Simulation summary

Calculations on dhcp Cu (uniaxial strain ε = +0.5% along [11-20]) with PET-OMat-S (machine-learned potential) yield a mean atomic volume of 11.8 A^3/atom. Experiment gives unstrained Cu (Fm-3m) a volume of 11.81 Å³/atom (diffraction).
Calculations on chalcopyrite MgSiP2 (I-42d) (-1.6% uniaxial strain along [001]) with SCAN yield an electron effective mass of 0.35 m_e.
Calculations on HfW<sub>3</sub>C<sub>2</sub> (P6<sub>3</sub>/mmc) with WC yield a formation energy of 0.09 eV atom⁻¹.
With PBEsol, we obtain for hexagonal GeO<sub>2</sub> a static dielectric constant κ of 6.4. Experimentally, GeO2 (P42/mnm) has a static permittivity of 14.5 (single crystal, in the basal plane, infrared reflectance).
With PBEsol, we obtain for MgZnO<sub>2</sub> (R3m) a calculated smallest direct gap of 1.608 eV. When MgZnO2 (alloy, P63mc) is measured, the band gap is 4.5 eV (film).
With LAK, we obtain for Hf<sub>2</sub>Zr<sub>2</sub>WC<sub>5</sub> (R-3m) an electronic density of states near the Fermi level (within about 0.2 eV) of 0.187 states/eV per atom.
Calculations on cubic LaAlO3 (Pm-3m) (+4.5% biaxial strain in the (111) plane) with LAK yield a mean atomic volume of 11.9 A^3/atom. As measured, unstrained LaAlO3 (Pm-3m) has a volume of 11.11 Å³/atom (diffraction).
With PBEsol, we obtain for VHf (Pm-3m) (remark: not the ground state) a mean atomic volume of 17.3 A^3/atom.
With PBEsol, we obtain for MnFe2Pt9 (P4/mmm) (on the lattice of MnFe2Ni9) an electronic density of states near the Fermi level (within about 0.4 eV) of 0.978 states/eV per atom, a spin polarization near the Fermi level of -11.18 % and a maximum spin magnetic moment on a single atom of 3.016 μB.
With PBE, we obtain for an atomically thin sheet of NbWVS<sub>6</sub> an average distance from each atom to its closest neighbor of 2.394 Å, an out-of-plane distance between the outermost atoms of 3.165 Å, an a-axis lattice constant of 3.239 Å, a b-axis length of 16.82 Å and an average nearest-neighbor distance at the 6-coordinate V site of 2.374 Å.
Calculations on CuAg<sub>3</sub>O<sub>2</sub> (R-3m) with PBE yield a formation energy of -0.19 eV atom⁻¹.
Calculations on LaNbSe<sub>4</sub> (I4<sub>1</sub>/a) with HSE06@PBE yield a calculated E<sub>g</sub> of 1.79 eV.